HSE run on MgZnO2 [I41/amd] finished: calculated smallest direct band-gap energy Eg,dir = 4.89 eV [experimental value: MgZnO2 (alloy, P63mc): band gap 4.5 eV (film)]
HSE run on As1 O3 Sc1 [Pnma] finished: calculated smallest direct band-gap energy Eg,dir = 3.74 eV, calculated fundamental gap including spin–orbit effects = 3.25 eV
HSE run on Ca1 O1 finished: calculated smallest direct band-gap energy Eg,dir = 5.73 eV, crystallographic density Dx = 3.37 g cm⁻³, formation energy with respect to competing phases = -919 meV per atom [experimental value: smallest direct gap 6.88 eV (NaCl type, single crystal, 2 K, direct gap at X point), density 3.34 g/cm³ (cubic, 298 K)]
r²SCAN+U run on B2 Fe1 In1 O6 [R-3] finished: calculated smallest direct band-gap energy Eg,dir = 2.63 eV, calculated fundamental gap including spin–orbit effects = 2.61 eV
HSE run on orthorhombic Lu₂W₃O₁₂ finished: calculated smallest direct band-gap energy Eg,dir = 6.29 eV, calculated fundamental gap including spin–orbit effects = 6.21 eV
HSE run on Al2 Ca3 O6 [R-3] finished: calculated smallest direct band-gap energy Eg,dir = 5.23 eV, crystallographic density Dx = 2.99 g cm⁻³, formation energy with respect to competing phases = 42 meV per atom [experimental value: Al2 Ca3 O6 (cubic, Pa-3): density 3.016 g/cm³]
HSE run on Bi4 Ge3 O12 [I-43d] finished: calculated smallest direct band-gap energy Eg,dir = 4.99 eV, calculated fundamental gap including spin–orbit effects = 4.47 eV [experimental value: band gap 4.1 eV (eulytite, 298 K, approximate)]
HSE run on ordered In₀.₂₅Ga₀.₇₅N [Cm] finished: calculated smallest direct band-gap energy Eg,dir = 2.21 eV, calculated fundamental gap including spin–orbit effects = 2.21 eV, crystallographic density Dx = 6.39 g cm⁻³, formation energy with respect to competing phases = 72 meV per atom [experimental value: In0.25Ga0.75N (alloy, wurtzite, P63mc): band gap 2.71 eV (film, spectroscopic ellipsometry); In0.25Ga0.75N (alloy, P63mc): band gap 2.55 eV (film, 105 nm, 295 K, optical transmission)]
r²SCAN run on Dy1 Na1 O2 [C2/c] (remark: 4f levels left out) finished: calculated smallest direct band-gap energy Eg,dir = 4.89 eV
HSE run on Se1 Te2 Zn3 [Cc] finished: calculated smallest direct band-gap energy Eg,dir = 2.08 eV, calculated fundamental gap including spin–orbit effects = 1.84 eV, crystallographic density Dx = 5.44 g cm⁻³, formation energy with respect to competing phases = 14 meV per atom
HSE run on C₆H₅N₃ [Pna2₁] finished: calculated smallest direct band-gap energy Eg,dir = 4.47 eV
HSE run on Ga1 Na1 O2 [R-3m] finished: calculated smallest direct band-gap energy Eg,dir = 5.24 eV, calculated fundamental gap including spin–orbit effects = 5.03 eV
HSE run on As1 Pr1 Te1 [Pnma] (remark: 4f levels left out) finished: calculated smallest direct band-gap energy Eg,dir = 0.47 eV, calculated fundamental gap including spin–orbit effects = 0.40 eV
HSE06+D3 run on In1 Se3 Si1 [R-3] finished: calculated smallest direct band-gap energy Eg,dir = 2.25 eV, calculated fundamental gap including spin–orbit effects = 1.73 eV, crystallographic density Dx = 5.36 g cm⁻³, formation energy with respect to competing phases = -59 meV per atom
HSE run on Ga1 In2 P3 [I-4m2] finished: calculated smallest direct band-gap energy Eg,dir = 1.65 eV, calculated fundamental gap including spin–orbit effects = 1.62 eV
HSE run on Cu2 K1 Se4 Ta1 [Ama2] finished: calculated smallest direct band-gap energy Eg,dir = 2.51 eV, calculated fundamental gap including spin–orbit effects = 2.48 eV